- La2Zr2BiSb (Fmm2): HSEsol calculated bandgap energy 0.00 eV
- HfNb3CN2 (Imm2), (010) surface plane, 11.1 Å film: N12 (remark: doubtful: it includes the strain energy of another functional's geometry) γ_surf 1.85 J/m^2
- ScAuOSe (P2_1), Cd_Au (6-fold site), 1 in 8: PET-MAD-S 1.6 (machine-learned potential) substitution energy -0.67 eV
- inverse perovskite Sm3InN, Sn_In, 1 in 8: PBEsol substitution energy -1.06 eV
- Y6ScGaN8 (P2/m), V_Y^0 (site 3 of 4), 32-atom cell, from the pure elements: r2SCAN+D3(BJ)-ATM energy of formation 9.52 eV
- Ca3Cu4Si2 (C2/m), (010) surface plane, 4.0 Å film: AM05 electron work function 2.44 eV
- TaAl7 (Fm-3m), Hg substituting for Al (next to 10 Al and 2 Ta), 1 in 56: r²SCAN N(E) within ~0.4 eV of EF 0.579 states/eV per atom
- Sr2Pt3Zn6 (P-62m): PET-OMat-S (machine-learned potential) lowest ω_opt(Γ) (< 0 if imaginary) 54.13 1/cm
- TeI4 (P-1), Se_Te, 1 in 6: HSE06+D3(BJ) calculated widest gap in the density of states around EF 1.722 eV, calculated energy of the lowest unoccupied state relative to the highest occupied state 1.722 eV
- AuHgS (C2/m): r2SCAN+rVV10 electron effective mass m* 0.23 mₑ
- RhCu4Zn5 (P4/mmm): PBEsol N(E) within ~0.2 eV of EF 0.275 states/eV per atom
- Y3SbO7 (Cmcm): HSE06 calculated widest gap in the density of states around EF 4.857 eV, calculated energy of the lowest unoccupied state relative to the highest occupied state 4.857 eV
- LaBiO3 (Pnma), (100) surface plane, 9.7 Å film: HSE06 calculated smallest direct gap 3.400 eV
- InGa4NAs4 (R3m), (11-20) surface, 5.9 Å film: r²SCAN EA 4.45 eV
- Sn5Ge8Si (Cm), Bi_Sn (site 2 of 5), 1 in 15: rev-vdW-DF2 (remark: doubtful: it includes the strain energy of another functional's geometry) substitution energy 0.79 eV
- TaRu (C2/c): PET-MAD-S 1.6 (machine-learned potential) volume 15.9 Å3/atom [measured: TaRu (P4/mmm): volume 15.96 Å³/atom (diffraction)]
- ReCl2Br2 (Immm), Br_i^0, 30-atom cell, from the pure elements: r2SCAN+D3(BJ) energy of formation 2.16 eV
- In2Ga2Se3Te (Cm), neutral Te vacancy, 48-atom cell, from the pure elements: rev-vdW-DF2 (remark: doubtful: it includes the strain energy of another functional's geometry) energy of formation 1.83 eV
- TaRh2Zn (I4/mmm), (100) surface plane, 4.1 Å film: PBEsol electron work function 4.76 eV
- ScOCl (Pmmn), 2D sheet, 1 layer: HISS (remark: doubtful) directionally averaged hole effective mass (harmonic mean) 1.697 mₑ
- BaTiNiAs2 (I-4m2), (100) surface plane, 12.0 Å film: r²SCAN largest atomic spin magnetic moment 0.654 μB
- L12 VPd3, Co_Pd, 1 in 24: r2SCAN+rVV10 (remark: doubtful: the cells may be in different spin or electronic states, so their differences needn't come from the stated change) N(E) within ~0.4 eV of EF 0.886 states/eV per atom, spin polarisation in the vicinity of the Fermi level 52.08 %, largest atomic spin magnetic moment 2.059 μB
- YbAgBi (P63mc), (11-20) surface, 9.6 Å film: r²SCAN (remark: 4f levels left out) ionization potential (IP) 3.90 eV
- In2Se (C2/m), Cd_In (next to 4 In and 2 Se), 1 in 16: PBEsol N(E) within ~0.4 eV of EF 0.239 states/eV per atom
- T2-phase Ta5B2Ge: r2SCAN+D3(BJ)-ATM N(E) within ~0.4 eV of EF 0.311 states/eV per atom
- TaNbPdS6 (Cm): HSE06+D3(BJ) E_form -1.07 eV/atom
- RhPtPd2Ga2 (Pmc21), (110) surface, 3.6 Å film: HSE06 (remark: doubtful: it includes the strain energy of another functional's geometry) γ_surf 1.77 J/m^2
- CuSn2GaO4 (C2/m): SevenNet-l3i5 (machine-learned potential) VRH shear modulus G 30.50 GPa, VRH-averaged elastic modulus E 78.07 GPa, Voigt-Reuss-Hill Poisson ratio ν_VRH 0.280, aggregate compressional wave velocity VP 4.082 km s⁻¹, shear sound speed (polycrystalline) 2.257 km s⁻¹, elastic-constant Debye temperature TD 303.1 K
- H6AlO4I (C2/c), Ge_Al, 1 in 4: MACE-MPA-0+D3(BJ) (machine-learned potential) substitution energy 4.91 eV
- LaLu2NbO7 (Cmcm): PBEsol E_form -3.42 eV/atom
- HfTaAu (P4/nmm), (100) surface plane, 10.3 Å film: mBEEF (remark: doubtful: it includes the strain energy of another functional's geometry) γ_surf 2.12 J/m^2
- VPt3S2Se6 (Pm), 2D sheet, 2 layers: HSE12s (remark: doubtful) EA 5.15 eV